Calculated properties

PBE gives ordered Si0.5Ge0.5 in Pnma a heat of formation of 0.03 eV atom⁻¹.

PBE predicts that a substitutional Co impurity at the Os site in omeiite (OsAs2) in Pnnm (+0.5% (010) epitaxial strain, dopant fraction 1/8) has a net spin magnetic moment per cell of 1 μ_B and a largest local magnetic moment (spin contribution) of 0.727 μ_B.

PW91 predicts that M'-YTaO4 in P2/c has a heat of formation of -3.41 eV atom⁻¹. In the lab, YTaO4 (P2/c) shows a formation enthalpy of -2067 kJ/mol (M' monoclinic, powder, 298 K, oxide melt solution calorimetry with literature oxide enthalpies).

PBE gives a (001) film of In (about 12 Å thick, with Au for the outermost In) (remark: doubtful) a N(E) within ~0.2 eV of EF of 0.534 states/eV per atom.